Formula; Symmetry; Method; K_R (300 K, r2SCAN+U) [GPa]; measured
CrGeO4; C2/m, No. 12; r2SCAN+U, Reuss's bound at 300 K; 220.7; -
CuNi3O4; Cmmm, No. 65; r2SCAN+U, Reuss's bound at 300 K; 181.4; -
Pr2NiMnO6; P21/c; r2SCAN+U, Reuss's bound at 300 K; 162.2; -
NiO; Fm-3m, No. 225; r2SCAN+U, Reuss's bound at 300 K; 202.5; bulk modulus 196 GPa (NaCl type, mean cation polyhedral modulus, equals crystal's by symmetry)
NiWO4; P2/c, No. 13; r2SCAN+U, Reuss's bound at 300 K; 166.1; bulk modulus 137 GPa (monoclinic wolframite, powder, high-pressure synchrotron XRD)